Simulation summary

GGA-PBEsol run on ordered CdS0.4Se0.4Te0.2 (space group I-4m2) (remark: without LO-TO splitting) finished: top optical phonon = 263 cm-1
HSE03 run on 1T-SnSSe finished: calculated smallest direct gap = 1.863 eV
GGA-PBE run on trigonal Te (remark: without LO-TO splitting) finished: top optical phonon = 130 cm-1; vs lab value: highest zone-centre phonon 142 cm⁻¹ (crystalline tellurium, Raman scattering)
GGA-PBEsol run on Zn2HgSeTe2 (space group I-4m2) finished: elastic constant C33 = 66.80 GPa, elastic constant C44 = 27.82 GPa, Poisson's ratio (Hill average) = 0.324, longitudinal speed of sound in a polycrystal = 3.460 km/s, transverse speed of sound in a polycrystal = 1.767 km/s, elastic Debye temperature = 194.0 K
GGA-PBE run on K3NiSn4 (space group Pmmn) finished: net moment = 0.00 μB/atom
HSEsol run on ordered Ga0.5Al0.5P0.5Sb0.5 (space group Pmm2) (remark: doubtful: the step to a band edge, which was taken from another method's bands, may not hold here) finished: calculated band gap = 0.92 eV
GGA-PBEsol run on YInGa4Al2N8 (space group Pm), ε_[100] = -2.4%, uniaxial finished: volume = 12.2 Å³/atom
GW (G0W0@PBE) run on Y2OTe2 (space group P-6m2), ε_[0001] = +2%, uniaxial finished: calculated smallest direct gap = 1.280 eV
MACE-MPA-0 (machine-learned potential) run on ordered Hf0.5Ti0.5N (space group P-6m2), applied [11-20]–[1-100] shear of +0.75% finished: energy relative to the unstrained cell = 0.323 meV/atom, shear stress = 1.299 GPa
PBE+U run on TiVO4 (space group I-4m2), ε_[001] = +0.5%, uniaxial finished: density of states within about 0.2 eV of the Fermi level = 0.605 states/eV per atom, spin polarisation near the Fermi level = 100 %, largest spin moment on one atom = 1.122 μB
r²SCAN run on ordered SnS0.2Te0.8 (space group I4/mmm) finished: calculated band gap = 0.00 eV
GGA-PBE run on ordered Mg0.6Zn0.4O (space group R-3m), pressurized to 4 GPa finished: volume = 9.6 Å³/atom
GFN1-xTB (tight binding) run on wurtzite SiGe (space group P63mc) finished: bulk modulus = 76 GPa
MACE-MPA-0 (machine-learned potential) run on spherocobaltite (CoCO3) finished: volume = 9.8 Å³/atom; vs lab value: volume 9.39 Å³/atom (diffraction)
GGA-PBE run on MgGeO2 (space group P3m1) finished: density = 3.449 g/cm³, mean distance to the nearest neighbour = 2.014 Å, lattice constant a = 3.333 Å, lattice constant c = 12.91 Å, mean distance from the Ge site to its 4 nearest neighbours = 2.379 Å
GGA-PBE run on Mg2AuCu3 (space group R-3m), biaxial ε∥ = +1.5%, (0001) plane finished: volume = 16.0 Å³/atom
GGA-PBEsol run on MnNiZn2Te4 (space group Pmm2) (remark: doubtful: it includes the strain energy of another functional's geometry) finished: energy of formation = -0.12 eV/atom
GGA-PBEsol run on NaAg3I4 (space group P-43m) finished: elastic constant C44 = 5.01 GPa
GGA-PBE run on HfSnO4 (space group P2/c) finished: mean electron mass = 0.42 m_e
HSE06@PBE run on Sn5SSe9 (space group P3m1) finished: calculated band gap = 0.98 eV
MEAM (force field) run on zinc-blende AlN, biaxial ε∥ = -2%, (111) plane finished: energy relative to the unstrained cell = 10.46 meV/atom, mean in-plane stress, positive in tension = -8.314 GPa
GGA-PBEsol run on A-type Lu2O3, biaxial ε∥ = +1.5%, (0001) plane (remark: without LO-TO splitting) finished: top optical phonon = 511 cm-1; vs lab value: unstrained Lu2O3 (Ia-3): highest zone-centre phonon 612 cm⁻¹ (Raman)
HSE run on tetradymite-type Sb2SeTe2 (space group R-3m), applied [11-20]–[0001] shear of +2.25% (remark: doubtful: the step to a band edge, which was taken from another method's bands, may not hold here) finished: calculated band gap = 0.00 eV; vs lab value: unstrained Sb2SeTe2 (R-3m): band gap 0.34 eV (296 K, optical transmission)
GGA-PBEsol run on Cr2MnPt3Ni2 (space group Cmmm) (remark: not the ground state) finished: density = 13.77 g/cm³, mean distance to the nearest neighbour = 2.581 Å, lattice constant a = 7.371 Å, lattice constant b = 7.482 Å, lattice constant c = 3.769 Å, mean distance from the Cr site to its 12 nearest neighbours = 2.641 Å
DFT-LDA run on rock-salt HfN, same cell size and shape as ScN finished: density of states within about 0.2 eV of the Fermi level = 0.278 states/eV per atom, mean Fermi velocity = 11.77 10⁵ m/s, shear modulus (Hill average) = 187.6 GPa, Young's modulus (Hill average) = 474.8 GPa, elastic constant C11 = 756.2 GPa, elastic constant C12 = 128.1 GPa; vs lab value: unstrained HfN (Fm-3m): C12 119 GPa (295 K, neutron scattering); unstrained HfN (cubic, Fm-3m): shear modulus 202 GPa; unstrained HfN (rock salt, Fm-3m): Young's modulus 498 GPa (orientation average from single-crystal elastic constants), C11 679 GPa
MACE-MPA-0 (machine-learned potential) run on CaCNSb (space group R3m), pressurized to 0.5 GPa finished: lowest optical phonon at the zone centre (negative if imaginary) = 88.91 cm⁻¹
PET-OMat-S (machine-learned potential) run on Co5Pd (space group Amm2), biaxial ε∥ = +3%, (001) plane finished: volume = 12.1 Å³/atom
GGA-PBEsol run on NiCu2Al3 (space group Fmm2) finished: energy of formation = -0.16 eV/atom
PBE+D3(BJ) run on ZrPtS2Se2 (space group C2/m) finished: energy of formation = -0.88 eV/atom
GGA-PBEsol run on CSi5 (space group P3m1) finished: bulk modulus = 101 GPa
PBEsol+D3 run on Ga5AlP2As4 (space group R3), at 4 GPa finished: mean electron mass = 0.15 m_e
GGA-PBEsol run on InAl3N4 (space group P3m1), -2.4% uniaxial strain along [0001] finished: lattice constant a = 3.227 Å, lattice constant c = 10.21 Å, density = 4.541 g/cm³, mean distance to the nearest neighbour = 1.901 Å, shortest distance from Al to its first shell of neighbours = 1.861 Å, longest distance from Al to its first shell of neighbours = 1.936 Å